[rVV10] cadmium diiodide in R-3m, #166: volume = 36.8 Å3/atom [measured: CdI2 (P3m1): volume 35.45 Å³/atom (diffraction)]